{"compound": "wurtzite zinc(II) oxide", "method": "DFT-PBEsol", "lattice constant a [Å]": 3.230, "lattice constant c [Å]": 5.215, "experimental value": "a = 3.25, c = 5.21 Å (wurtzite, 300 K)"}
{"compound": "monoclinic SnGe2O6", "space_group": "C2", "method": "WC", "mean electron effective mass [m_e]": 0.59}
{"compound": "indium monotelluride", "system": "2D sheet", "method": "DFT-PBEsol", "ionization energy [eV]": 4.86}
{"compound": "rhombohedral SiTiN2", "space_group": "R-3m", "system": "(11-20) surface plane, slab thickness = 4.2 Å", "method": "DFT-PBEsol", "work function [eV]": 4.06}
{"compound": "cubic gold diantimonide", "space_group": "Pa-3", "system": "(001) surface plane, slab thickness = 10.2 Å", "method": "DFT-PBE", "work function [eV]": 4.28}
{"compound": "fergusonite yttrium niobate", "space_group": "C2/c", "system": "(010) surface plane, slab thickness = 10.9 Å", "method": "DFT-PBEsol", "electron affinity [eV]": 3.70}
{"compound": "orthorhombic FeCoPtNi", "space_group": "Pmmm", "method": "DFT-PBEsol", "density of states within about 0.4 eV of the Fermi level [states/eV per atom]": 0.826, "spin polarisation near the Fermi level [%]": -39.01, "largest spin moment on one atom [μB]": 2.869}
{"compound": "Cd2HgZn2Se4S", "space_group": "Cm", "method": "DFT-PBEsol", "mean electron effective mass [m_e]": 0.06}
{"compound": "orthorhombic Cu3AsS4", "space_group": "Pmn21", "method": "DFT-PBE", "lattice constant a [Å]": 7.485, "lattice constant b [Å]": 6.496, "lattice constant c [Å]": 6.202, "experimental value": "a = 7.413, b = 6.44, c = 6.158 Å (diffraction, on the paper's own axes)"}
{"compound": "cubic Zn3CdS4", "space_group": "P-43m", "method": "DFT-PBE", "density [g/cm³]": 4.219, "mean distance to the nearest neighbour [Å]": 2.391, "lattice constant a [Å]": 5.561, "mean distance from Zn to its 4 nearest neighbours [Å]": 2.372}
{"compound": "rhombohedral K2Ba3Sr2Ca", "space_group": "R3m", "method": "PET-OMAD-S (machine-learned potential)", "bulk modulus [GPa]": 8}
{"compound": "HfTiO4", "space_group": "Pc", "system": "(010) surface, 9.4 Å film", "method": "vdW-DF-cx", "ionization energy [eV]": 7.69}
{"compound": "zirconium monogermanide", "system": "(10-10)-oriented film, with a thickness of about 10 Å", "method": "DFT-PBE", "work function [eV]": 4.32}
{"compound": "C54 titanium digermanide", "system": "(001) surface plane, slab thickness = 10.9 Å", "method": "vdW-DF-cx", "density of states within about 0.2 eV of the Fermi level [states/eV per atom]": 0.723}
{"compound": "monoclinic Sr2MgB2S6", "space_group": "C2/m", "system": "(100) surface plane, slab thickness = 4.8 Å", "method": "DFT-PBEsol", "electron affinity [eV]": 2.42}
{"compound": "Na3YCl6", "space_group": "R-3", "method": "PET-MAD-S 1.6 (machine-learned potential)", "formation energy [eV/atom]": -2.32}